Sr6Bi3I2Br (C2/m) by BLYP → E_form -1.39 eV/atom
LaTi2NiPd (I4mm) by MACE-MPA-0 (machine-learned potential) → E_form -0.35 eV/atom
Ta2Cu (I4/mcm) by PET-OMat-S (machine-learned potential) → E_form 0.06 eV/atom
PdPbF6 (R-3m) by DFT (LDA) → E_form -1.96 eV/atom
MoPt8 (I4/mmm) by hybrid DFT (HSE06) → E_form -0.22 eV/atom
Cd4ZnS4Te (Imm2) by GAM → E_form -0.50 eV/atom
Sr2BaPbS4 (P2/m) by mBEEF → E_form -1.94 eV/atom
K2BiF6 (P-3m1) by SevenNet-0 (machine-learned potential) → E_form -2.45 eV/atom
Sc5SbAs4 (Immm) by hybrid DFT (HSE06) → E_form -1.49 eV/atom
LaPt2Au (P4/mmm) by DFT (r2SCAN) → E_form -0.79 eV/atom
Cu2CdGeS2Te2 (C2) by DFT (r2SCAN) → E_form -0.35 eV/atom
Te2AsPSe (C2/m) by DFT-PBEsol (remark: doubtful: it includes the strain energy of another functional's geometry) → E_form 0.00 eV/atom
Au6InSn (P-6m2) by DFT-PBEsol → E_form -0.09 eV/atom
Ti6Cd2Cu (Fmmm) by MACE-MPA-0 (machine-learned potential) → E_form -0.05 eV/atom
GaAlSb2 (Pmm2) by DFT-PBEsol → E_form -0.12 eV/atom
IrGe (P213) by rSCAN (remark: doubtful: it includes the strain energy of another functional's geometry) → E_form -0.15 eV/atom; vs measured: IrGe (Pnma): formation enthalpy -66.2 kJ/mol, or -0.343 eV per atom (by direct synthesis calorimetry)
Na2ScGaS4 (I-4) by DFT-PBEsol → E_form -1.23 eV/atom
Mg3ZnSe2Te2 (R3m) by DFT (r2SCAN) → E_form -1.12 eV/atom
Ca4RuN4 (P-1) by SevenNet-0 (machine-learned potential) → E_form -0.66 eV/atom
MgHg2S3 (Cc) by hybrid DFT (HSE06) → E_form -0.69 eV/atom
Mg3Hf3Ni5Pd (Cmm2) by SOGGA → E_form -0.38 eV/atom
MoCd4 (Im-3m) by DFT-PBEsol → E_form 0.69 eV/atom
Pb5HgSe3Te3 (P3m1) by DFT (r2SCAN) → E_form -0.48 eV/atom
In2CuO4 (I4/mmm) by optB86b-vdW → E_form -1.04 eV/atom